First-principles data

With DFT (PBEsol), we obtain for AlGaSc$_2$N$_4$ in Cm (remark: without LO-TO splitting) an ω$_{max}$(Γ) of 685 cm^-1.
Calculations on Ni$_4$PdCo$_2$Pt in P-4m2 with SevenNet-l3i5 (machine-learned potential) (remark: without LO-TO splitting) yield an ω$_{max}$(Γ) of 253 cm^-1.
With MACE-MPA-0 (machine-learned potential), we obtain for W$_2$CrTa$_3$C$_3$ in P3m1 (remark: without LO-TO splitting) an ω$_{max}$(Γ) of 601 cm^-1.
With PET-OMat-S (machine-learned potential), we obtain for TiWSiC$_3$ in P3m1 (remark: without LO-TO splitting) an ω$_{max}$(Γ) of 758 cm^-1.
With GFN1-xTB (tight binding), we obtain for BC8 Ge (remark: without LO-TO splitting) an ω$_{max}$(Γ) of 229 cm^-1. In the lab, Ge (Fd-3m) shows a highest zone-centre phonon of 301 cm⁻¹ (Raman spectroscopy).
Calculations on TaMg$_3$S$_4$ in Cmmm with MACE-MPA-0 (machine-learned potential) (remark: without LO-TO splitting) yield an ω$_{max}$(Γ) of 311 cm^-1.
Calculations on CuIrLa in Imma with DFT (PBEsol) (remark: without LO-TO splitting) yield an ω$_{max}$(Γ) of 239 cm^-1.
With DFT (PBEsol), we obtain for KO$_3$Br in P2$_1$/m (remark: without LO-TO splitting) an ω$_{max}$(Γ) of 795 cm^-1.